Simulation summary

AgTaO₃ (space group R-3c)
functional: r²SCAN
volume: 12.1 Å³ per atom
experiment: AgTaO3 (R3c): volume = 12.10 Å³/atom (diffraction)

HgF (space group I4/mmm)
functional: r²SCAN
volume: 18.5 Å³ per atom
experiment: volume = 18.25 Å³/atom (diffraction)

NaCa3Be2Si2S2 (space group R-3m)
functional: r²SCAN
volume: 20.7 Å³ per atom

SnS₂ (space group R-3m)
functional: r2SCAN+rVV10
volume: 23.3 Å³ per atom

BaGa₂O₃S (space group Imm2)
functional: r²SCAN
volume: 17.5 Å³ per atom

1T-Sc₂CCl₂
functional: r2SCAN+rVV10
volume: 18.0 Å³ per atom

SnS (space group Cmmm)
functional: r2SCAN+rVV10
volume: 23.7 Å³ per atom
experiment: SnS (Pnma): volume = 24.19 Å³/atom (diffraction)

BaBiSe (space group P4/nmm)
functional: PBE
volume: 36.7 Å³ per atom

SrHgSi (space group P63/mmc)
functional: r²SCAN
volume: 26.2 Å³ per atom

Mg₂Ir₅B₂As (space group P4/mbm)
functional: r²SCAN
volume: 13.1 Å³ per atom

HfGeTe (space group P4/nmm)
functional: r2SCAN+rVV10
volume: 21.1 Å³ per atom
experiment: volume = 21.22 Å³/atom (diffraction)

SrAu₄ (space group Cmmm)
functional: r2SCAN+rVV10
volume: 22.8 Å³ per atom

ScNb₃C₄ (space group P4/mmm)
functional: r2SCAN+rVV10
volume: 11.4 Å³ per atom

Tl₃Sb (space group R-3c)
functional: r²SCAN
volume: 31.0 Å³ per atom

ScCo₂Zn₃ (space group Cmmm)
functional: r²SCAN
volume: 14.5 Å³ per atom

MgPtSi (space group P2₁3)
functional: r²SCAN
volume: 18.5 Å³ per atom